Computed values

Within HSE, K2Cd4MnO4(ClO4)(OH)8 [P1] is found to have a calculated minimum direct band gap of 1.77 eV and a calculated band-gap energy (incl. SOC) of 1.76 eV.
Within r²SCAN, CaVO3F [Pcca] is found to have a calculated minimum direct band gap of 1.95 eV.
Ni2IrO5 [P-1] was studied in HSE, where its calculated minimum direct band gap equals 0.82 eV and its density equals 8.26 g/cm^3.
Within r2SCAN+U, Ba2Mn(OH)6 [P21/c] is found to have a calculated minimum direct band gap of 3.02 eV.
Within HSE, K3CS3Cl [R-3c] is found to have a calculated minimum direct band gap of 2.84 eV.
Within r2SCANh, BaBi2O6 [Pmma] is found to have a calculated minimum direct band gap of 0.30 eV, a density of 7.53 g/cm^3 and an E_hull (compound itself excluded from the hull) of 147 meV per atom. Experimentally, BaBi2O6 (P-31m) has an optical gap of 1.93 eV (diffuse reflectance).
Within r²SCAN, LaMg3N3 [C2/m] is found to have a calculated minimum direct band gap of 1.87 eV.
KBa2SrCrTiRu2O12 [Cmme] was studied in HSE, where its calculated minimum direct band gap equals 1.87 eV.
Within r2SCAN+U, MgSn2VO6 [P-1] is found to have a calculated minimum direct band gap of 1.04 eV.
Within HSE, MgZr2CN2 [R3m] is found to have a calculated minimum direct band gap of 2.00 eV.
NaAl5P4Te2 [I-4m2] was studied in HSE, where its calculated minimum direct band gap equals 1.52 eV.
Within HSE, Mn12As3PTe6 [Cm] is found to have a calculated minimum direct band gap of 1.65 eV.
Within HSE, BaIn2Te4 [Cccm] is found to have a calculated minimum direct band gap of 1.83 eV.
post-aragonite CaCO3 was studied in HSE, where its calculated minimum direct band gap equals 6.46 eV.
BSe [R-3m] was studied in HSE, where its calculated minimum direct band gap equals 3.94 eV and its calculated band-gap energy (incl. SOC) equals 2.63 eV.
CaCdVO3Te [P21/m] was studied in r²SCAN, where its calculated minimum direct band gap equals 0.38 eV.
Lu2MgSnO6 [P21/c] was studied in PBE0, where its calculated minimum direct band gap equals 6.51 eV and its density equals 8.39 g/cm^3.
Within HSE, KSrMnRuO6 [F-43m] is found to have a calculated minimum direct band gap of 1.19 eV.
Cu2HgO4 [I41/a] (NM calculation) was studied in r2SCAN+rVV10, where its calculated minimum direct band gap equals 0.50 eV.
KGeSe3 [Cc] was studied in r²SCAN, where its calculated minimum direct band gap equals 1.59 eV.
LiAt [Fm-3m] was studied in HSE, where its calculated minimum direct band gap equals 3.61 eV and its calculated band-gap energy (incl. SOC) equals 2.60 eV.
Within HSE, Li2CuAs [F-43m] is found to have a calculated minimum direct band gap of 1.45 eV.
Li3CaV3O3H9F23 [P3] was studied in HSE, where its calculated minimum direct band gap equals 5.77 eV, its density equals 1.73 g/cm^3 and its E_hull (compound itself excluded from the hull) equals 11 meV per atom.
Within r²SCAN, Mg3MnScN4 [Cm] is found to have a calculated minimum direct band gap of 1.30 eV.
Within HSE, ScBe4C2N [R-3m] is found to have a calculated minimum direct band gap of 2.06 eV.
Within HSE, rock-salt NaCl [Fm-3m] is found to have a calculated minimum direct band gap of 6.65 eV. Experiment gives NaCl (Fm-3m) a band gap of 8.97 eV.
MoO3 [R-3c] was studied in r²SCAN, where its calculated minimum direct band gap equals 0.68 eV. In experiments on MoO3 (orthorhombic alpha-MoO3, Pnma), the smallest direct gap is 3.2 eV (nanostructure, diffuse reflectance spectroscopy).
LiBaSr2Sc2GaAs2O5 [Imma] was studied in HSE, where its calculated minimum direct band gap equals 2.12 eV.
orthorhombic Li3AlF6 was studied in r2SCAN0, where its calculated minimum direct band gap equals 12.22 eV, its density equals 2.93 g/cm^3 and its E_hull (compound itself excluded from the hull) equals -20 meV per atom.
C30H10O2N10S12 [P-1] was studied in HSE06+D3, where its calculated minimum direct band gap equals 1.09 eV, its density equals 1.87 g/cm^3 and its E_hull (compound itself excluded from the hull) equals 303 meV per atom.
Within HSE, Sr2Al2SiO7 [P21] is found to have a calculated minimum direct band gap of 6.18 eV and a calculated band-gap energy (incl. SOC) of 5.98 eV. In experiments on Sr2Al2SiO7 (tetragonal, P-421m), the optical gap is 5.72 eV (powder, host absorption edge, undoped, diffuse reflectance).
Ba4BiFe5O13 [P63mc] was studied in HSE, where its calculated minimum direct band gap equals 2.73 eV.